DFT results

BaAlBO<sub>3</sub>F<sub>2</sub> (space group P-62c), ε_[0001] = -1.5%, uniaxial by r²SCAN => strain averaged over the two transverse directions 0.257 %
WMoS<sub>3</sub>Te (space group P3m1), (0001)-plane biaxial strain: -1.5% by PBE+D3(BJ) => lowest zone-center optical phonon frequency (negative if imaginary) 35.86 cm⁻¹
antiperovskite Cr<sub>3</sub>GaN (space group Pm-3m) by PBEsol => calculated density 7.386 g/cm³, avg. NN distance r<sub>NN</sub> 2.045 angstrom, cell parameter a 3.777 angstrom, average nearest-neighbor distance at the 2-coordinate Cr site 1.889 angstrom [experiment: a = 3.879 Å (cubic antiperovskite)]
lead germanide PbGe (space group F-43m), ε_[111] = +0.8%, uniaxial by LDA => average DOS within approximately ±0.2 eV of the Fermi level 0.166 states/eV per atom, average v<sub>F</sub> 8.340 10⁵ m/s, elastic strain energy 0.462 meV atom⁻¹, uniaxial stress (tension positive) 0.607 GPa
GaBN<sub>2</sub> (space group P-62m), pressure: 1 GPa by r²SCAN+rVV10 => (V − V<sub>0</sub>)/V<sub>0</sub> -2.406 %
InAlO3 (space group P63/mmc), on the lattice of InGaO3 by PBE => calculated band gap 1.96 eV
Pb<sub>3</sub>AsPO<sub>8</sub> (space group R3m) by vdW-DF-C09 (remark: doubtful) => orientationally averaged effective hole mass (harmonic average) 1.681 mₑ
TaVO5 (space group I4mm), at 4 GPa by PET-MAD-S 1.6+D3(BJ) (machine-learned potential) => mean atomic volume 16.4 Å^3/atom [experiment: TaVO5 (Pnma) at ambient pressure: volume = 16.19 Å³/atom (diffraction)]
manganese sulfide (space group P6<sub>3</sub>/mmc), pressure: 2 GPa by PBEsol => magnetic moment 0.98 Bohr magnetons per atom
scandium indium nitride ScInN<sub>2</sub> (space group R-3m), ε_[0001] = -1.5%, uniaxial by HSE03 => calculated band gap 3.00 eV
platinum nickel telluride PtNiTe<sub>2</sub> (space group P-3m1) by r²SCAN => calculated band gap 0.00 eV
Co<sub>2</sub>GePd<sub>2</sub>Si<sub>5</sub> (space group P4mm), keeping the Co<sub>2</sub>AgPd<sub>2</sub>Si<sub>5</sub> lattice by LDA => average DOS within approximately ±0.2 eV of the Fermi level 0.594 states/eV per atom
2H-silicon carbide (space group P6<sub>3</sub>mc), ε_[11-20] = -1.5%, uniaxial by PBEsol => lowest zone-center optical phonon frequency (negative if imaginary) 251.5 cm⁻¹
FeNiCdZn intermetallic (space group Pmm2), (001)-plane biaxial strain: -2.4% by PBE => maximum first-shell bond length around nickel 3.065 angstrom, strain perpendicular to the (001) plane 3.080 %
low quartz (silica), (0001)-plane biaxial strain: -1% by non-SCC DFTB (tight binding) => lowest zone-center optical phonon frequency (negative if imaginary) 115.6 cm⁻¹
hafnium zirconium selenide HfZrSe<sub>4</sub> (space group Pmmn) by PBE0@PBE => calculated band gap 1.86 eV
gold lead tin phosphide Au<sub>4</sub>PbSnP<sub>4</sub> (space group Amm2), pressure: 1 GPa by vdW-DF-cx => electronic density of states at the Fermi level N(E<sub>F</sub>) 0.345 states/eV per atom
MnB2 (space group P6/mmm), +1.6% biaxial strain in the (0001) plane by PBEsol => strain perpendicular to the (0001) plane -1.133 %
ZnTe (space group P6222) by AM05 => calculated band gap 0.50 eV [experiment: ZnTe (F-43m): band gap = 2.26 eV]
ZrS<sub>2</sub>O<sub>6</sub> (space group Pa-3) by MACE-MPA-0 (machine-learned potential) => lowest zone-center optical phonon frequency (negative if imaginary) 57.57 cm⁻¹
magnesium alanate, two-dimensional crystal, biaxial in-plane strain ε = +0.5% by WC => calculated minimum vertical band gap 4.681 eV
rutile germanium dioxide, (100)-plane biaxial strain: +1% by PBE => lattice constant c 2.937 angstrom, calculated density 5.885 g/cm³, avg. NN distance r<sub>NN</sub> 1.911 angstrom, minimum first-shell coordination distance d<sub>min</sub> of O 1.911 angstrom, maximum first-shell bond length around oxygen 1.948 angstrom, strain perpendicular to the (100) plane -1.092 % [experiment: unstrained GeO2 (argutite (tetragonal), P42/mnm): a = 4.395, c = 2.852 Å; unstrained GeO2 (tetragonal, P42/mnm): density = 6.239 g/cm³ (298 K)]
Sc2AlN3 (space group C2/m), C2/m order with 44% unlike pairs by PBE (remark: doubtful: it includes the strain energy of another functional's geometry) => formation enthalpy -1.59 eV per atom
PbMnCl<sub>2</sub>I<sub>2</sub>, two-dimensional crystal by revPBE (remark: doubtful) => CBM effective mass 2.19 mₑ
chromium sulfide bromide, two-dimensional crystal, uniaxially strained in-plane by +2.4%, normal to a shortest lattice vector, remaining dimensions unchanged by WC => calculated band gap 0.40 eV
titanium aluminide (space group Cmmm), keeping the MoAl lattice by r²SCAN => average DOS within approximately ±0.2 eV of the Fermi level 0.968 states/eV per atom
zirconium silicate (space group C2/m) by r²SCAN => calculated band gap 4.88 eV [experiment: ZrSiO4 (phase not stated): band gap = 6.5 eV]
arsenic triiodide (space group R-3), ε_[1-100] = +2%, uniaxial by r²SCAN+D3(BJ) => elastic strain energy 0.924 meV atom⁻¹, uniaxial stress (tension positive) 0.392 GPa
yttrium scandium gallium nitride YSc<sub>3</sub>Ga<sub>2</sub>N<sub>6</sub> (space group P3m1) by PBEsol (remark: doubtful: the gap is so narrow that the bands may be inverted) => CBM effective mass 0.26 mₑ
niobium titanium vanadium silicide NbTi<sub>2</sub>VSi<sub>4</sub> (space group Pmm2) by BLYP => calculated band gap 0.00 eV
GeHf<sub>2</sub>N<sub>4</sub> (space group Pm) by PBE => mean atomic volume 15.5 Å^3/atom
Sn<sub>2</sub>SiGeO<sub>8</sub> (space group Imm2) by LAK => orientationally averaged effective hole mass (harmonic average) 1.441 mₑ